rhombohedral Bi in R-3m by PET-OMat-S (machine-learned potential) → volume 36.7 Å³/atom [measured: volume = 35.07 Å³/atom (78 K, diffraction)]
Sc2GeSe4 in Fd-3m, no. 227 by r2SCAN → lattice constant a 11.30 Å, density 4.399 g/cm³, mean distance to the nearest neighbour 2.666 Å
SrCu2S2 in I4/mmm, no. 139 by PBEsol+D3 → formation energy -1.05 eV/atom
defect chalcopyrite manganese gallium selenide, -1.2% (001) biaxial strain by PBEsol → magnetic moment 0.71 μB/atom
B6AsN5 in P31m, no. 157 by PBEsol → formation energy -0.72 eV/atom
CaMgCd2O4 in Cmmm by HSE06 → formation energy -1.92 eV/atom
Sc2N in P6_3mc, no. 186 by HSE06 → lowest optical phonon at the zone centre (negative if imaginary) 63.62 cm⁻¹
Zn2CdHg3O6 in P1, no. 1 by PBEsol → formation energy -0.76 eV/atom
LuZn in Pm-3m, no. 221, same cell size and shape as ScZn by PBEsol → theoretical band gap 0.00 eV
Sc2SiGeO7 in Cm, no. 8, -0.75% (001) biaxial strain by rigid-ion Morse (force field) → volume 12.0 Å³/atom
HfFe4Pd in F-43m, no. 216 by PBEsol+DMFT → largest lasting moment of a d shell in the paramagnet 1.566 μB, largest instantaneous moment of a d shell 2.264 μB, mass enhancement of the quasiparticles 3.598
Zr3TiO in Pm-3m by HSE06 → density of states within about 0.2 eV of the Fermi level 0.650 states/eV per atom, shear modulus (Hill average) 86.90 GPa, Young's modulus (Hill average) 216.6 GPa, elastic constant C11 244.6 GPa, elastic constant C12 91.31 GPa, elastic constant C44 94.49 GPa
GaAl3AsSb3 in Amm2, no. 38, 2 GPa by PET-OMAD-S (machine-learned potential) → volume 26.5 Å³/atom
Ti2PtNiGe2 in R3m, no. 160, uniaxial strain ∥ [0001]: -2% by PBEsol → energy relative to the unstrained cell 4.679 meV/atom, uniaxial stress, positive in tension -4.688 GPa
NaCa2AlS4 in I-42m, no. 121 by r2SCAN → static dielectric constant 8.1
ErPtSb in F-43m, no. 216 by LDA → theoretical band gap 0.00 eV
K2Cd2SPo2 in C2/m, no. 12 by r2SCAN → formation energy -0.87 eV/atom
TiCuZnIn in Pmmm, no. 47 by r2SCAN → volume 15.9 Å³/atom
SrCuF4 in I4/mcm by r2SCAN → highest zone-centre vibration of the computed cell 498.1 cm⁻¹, largest spin moment on one atom 0.774 μB
Rh2PdGa in I4/mmm, no. 139 by HSE06 → density of states within about 0.2 eV of the Fermi level 0.900 states/eV per atom, mean Fermi velocity 3.105 10⁵ m/s
cubic perovskite MgTlF3, 8 GPa by PET-OMat-S (machine-learned potential) → volume 12.9 Å³/atom
Ge4Se3S in Pm by GW (G0W0@PBE) → theoretical band gap 1.39 eV [measured: GeS0.25Se0.75 (alloy, Pnma): band gap = 1.27 eV (nanostructure, diffuse reflectance)]
B3N2P in Imm2, -0.5% biaxial strain in the (100) plane by r2SCAN → energy relative to the unstrained cell 1.028 meV/atom, mean in-plane stress, positive in tension -3.849 GPa
CaC2N2Se2 in C2/c, +2.4% uniaxial strain along [010] by PET-OMat-S (machine-learned potential) → volume 19.6 Å³/atom
Sc2MnFeAu8 in I4/mmm by PBEsol → density of states within about 0.4 eV of the Fermi level 0.533 states/eV per atom, spin polarisation near the Fermi level -30.87 %, largest spin moment on one atom 3.951 μB
Al2GaB2P5 in Cm, no. 8, uniaxial strain ∥ [010]: +3% by DSH → theoretical smallest direct gap 1.511 eV
Ir2NiAu2 in R-3m, no. 166 by r2SCAN → volume 14.9 Å³/atom
titanite-type CaGe2O5 in C2/c, -3% uniaxial strain along [010], other dimensions held by PBEsol → static dielectric constant 11.9 [measured: unstrained CaGe2O5 (phase not stated): static permittivity = 10.9 (ceramic, at 10 GHz)]
TlCoF6 in R-3, no. 148 by PET-OMat-S (machine-learned potential) → elastic constant C44 38.97 GPa, Poisson's ratio (Hill average) 0.145, longitudinal speed of sound in a polycrystal 3.040 km/s, transverse speed of sound in a polycrystal 1.958 km/s, elastic Debye temperature 268.2 K
CsAgTe in P6_3/mmc, no. 194 by PBEsol → lowest optical phonon at the zone centre (negative if imaginary) 34.31 cm⁻¹
CaMg2As2O8 in P-3, no. 147, same cell size and shape as CaMg2P2O8 by AM05 → theoretical smallest direct gap 4.033 eV
Pb4Sn2SeSTe4 in Cm, no. 8 by vdW-DF-cx (remark: doubtful: it includes the strain energy of another functional's geometry) → energy of mixing from Pb2SnSeTe2 and Pb2SnSTe2 in the P3m1 structure 0.895 meV/atom